{"compound": "orthorhombic BaCoO3", "space_group": "Pbcm", "method": "r2SCAN+U", "atomic volume [Å³ per atom]": 15.3, "experiment": "BaCoO3 (P-6m2): volume 13.11 Å³/atom (diffraction)"}
{"compound": "γ′-Ni3Al", "space_group": "Pm-3m", "method": "r2SCAN", "atomic volume [Å³ per atom]": 11.0}
{"compound": "γ′-TaCo3", "method": "r2SCAN", "atomic volume [Å³ per atom]": 11.8, "experiment": "volume 12.36 Å³/atom (diffraction)"}
{"compound": "BiAl2SbO6", "space_group": "R3", "method": "r2SCAN+rVV10", "atomic volume [Å³ per atom]": 14.0}
{"compound": "trigonal BaCa2Br6", "space_group": "P-31m", "method": "PBE", "atomic volume [Å³ per atom]": 42.1}
{"compound": "orthorhombic Ti2NiCu", "space_group": "Pmm2", "method": "r2SCAN", "atomic volume [Å³ per atom]": 13.7}
{"compound": "LiGeReO6", "space_group": "P312", "method": "r2SCAN", "atomic volume [Å³ per atom]": 11.1}
{"compound": "CaMgSi", "space_group": "Pnma", "method": "PBE", "atomic volume [Å³ per atom]": 22.9, "experiment": "volume 22.93 Å³/atom (296 K, diffraction)"}
{"compound": "V2CN", "space_group": "P63/mmc", "method": "r2SCAN", "atomic volume [Å³ per atom]": 8.7}
{"compound": "tetragonal Sc3Ir5B2", "space_group": "P4/mbm", "method": "r2SCAN", "atomic volume [Å³ per atom]": 14.0}
{"compound": "rhombohedral KFeS2", "space_group": "R-3c", "method": "r2SCAN", "atomic volume [Å³ per atom]": 25.2, "experiment": "KFeS2 (C2/c): volume 24.80 Å³/atom (diffraction)"}
{"compound": "orthorhombic RbBaGdH6", "space_group": "Pmn2_1", "method": "r2SCAN", "atomic volume [Å³ per atom]": 16.0}
{"compound": "Ba2FeRuO6", "space_group": "C2/m", "method": "PBE+U", "atomic volume [Å³ per atom]": 13.9}
{"compound": "cubic Fe2Co3NiGe2", "space_group": "Pn-3m", "method": "r2SCAN", "atomic volume [Å³ per atom]": 11.7}
{"compound": "tetragonal LaRh2Be2", "space_group": "I4/mmm", "method": "PBE", "atomic volume [Å³ per atom]": 16.0}
{"compound": "trigonal CsVMo2O8", "space_group": "P-3m1", "method": "r2SCAN+U", "atomic volume [Å³ per atom]": 19.0, "experiment": "volume 18.45 Å³/atom (diffraction)"}